Calculated properties

monoclinic Br (P21/c) by rev-vdW-DF2 → volume 31.3 Å³/atom; vs observed: Br (Cmce): volume = 31.89 Å³/atom (5 K, diffraction)
hexagonal ZnGa2GeO6 (P-6m2) by rev-vdW-DF2 → volume 11.0 Å³/atom
Mg2NiO3 (Immm) by PBEsol → volume 9.1 Å³/atom
C8H7NO2 (P21) by rVV10 → volume 9.5 Å³/atom; vs observed: volume = 9.86 Å³/atom (110 K, diffraction)
orthorhombic ordered Mo0.5W0.5Ge2 (Cmmm) by PBEsol → volume 14.9 Å³/atom
hexagonal YPd2Al3 (P6/mmm) by PET-OMAD-S (machine-learned potential) → volume 17.2 Å³/atom
L12 TiAl3 (Pm-3m) by EAM (force field) → volume 16.6 Å³/atom
trigonal CS2 (P-3m1) by rVV10 → volume 14.8 Å³/atom
monoclinic CCl3F3Ge (C2/m) by PET-MAD-S 1.6+D3(BJ) (machine-learned potential) → volume 21.4 Å³/atom
orthorhombic Zr3W (Immm) by PET-OMat-S (machine-learned potential) → volume 21.1 Å³/atom
tetragonal Ir8Ni (I4/mmm), under biaxial strain of +2% in the (110) plane by LDA → volume 13.7 Å³/atom
cubic Na2LiNiH6 (Fm-3m) by LDA → volume 8.4 Å³/atom
orthorhombic Pd5Zn3 (Cmmm) by MACE-MPA-0 (machine-learned potential) → volume 14.8 Å³/atom
monoclinic Au4AgSb (C2/m) by PET-MAD-S 1.6 (machine-learned potential) (remark: doubtful: it relaxed to a cell whose proportions differ from the given one's by over 8%) → volume 19.0 Å³/atom
monoclinic Mn3Au11 (C2/m) by PBEsol → volume 16.3 Å³/atom
monoclinic Ag4NiIn3 (P2/m), under biaxial strain of +2% in the (100) plane by r²SCAN → volume 18.9 Å³/atom
tetragonal CI4 (I-42m), uniaxial [110] strain of +0.8% by r2SCAN+D3(BJ) → volume 37.6 Å³/atom
monoclinic SnZrSe2Te2 (Cm) by rev-vdW-DF2 → volume 29.4 Å³/atom
Zr2Ti2Mo3N7 (R3m) by PET-OMat-S (machine-learned potential) → volume 10.5 Å³/atom
orthorhombic Mo3CAs (Cmcm) by PBEsol → volume 13.4 Å³/atom
GaBi (I4/m) by PBEsol → volume 25.3 Å³/atom
trigonal SnPbMg2Se2Te2 (P3m1), under biaxial strain of -2% in the (0001) plane by PET-OMAD-S (machine-learned potential) → volume 30.2 Å³/atom
TiTaPt2AlCu3 (Pmm2), -2% biaxial strain in the (001) plane by r²SCAN → volume 14.1 Å³/atom
tetragonal WO3 (P4/ncc) by r2SCAN-L → volume 13.6 Å³/atom; vs observed: volume = 13.74 Å³/atom (diffraction)
orthorhombic Sc2TiO5 (Cmcm), under biaxial strain of +2.4% in the (001) plane by rigid-ion Morse (force field) → volume 13.1 Å³/atom
WSn4C5 (P3m1) by PBEsol → volume 15.2 Å³/atom
PdNi2 (P-3m1) by BEEF-vdW → volume 12.9 Å³/atom
tetragonal TiRh (P4/mmm), under biaxial strain of +1% in the (001) plane by CHGNet 0.3.0 (machine-learned potential) → volume 15.1 Å³/atom; vs observed: unstrained TiRh (P4/mmm): volume = 14.95 Å³/atom (diffraction)
MoGaF6 (Fm-3m) by PBEsol → volume 15.2 Å³/atom
hexagonal Zr3Rh2PdAl3 (P-62m) by r2SCAN-L → volume 17.4 Å³/atom
C20H20F6O4PS12 (P-1), at 1 GPa by rVV10 → volume 11.1 Å³/atom; vs observed: C20H20F6O4PS12 (P-1) at ambient pressure: volume = 12.20 Å³/atom (293 K, diffraction)
monoclinic CuPd4Se (C2/m) by MACE-MPA-0 (machine-learned potential) → volume 15.3 Å³/atom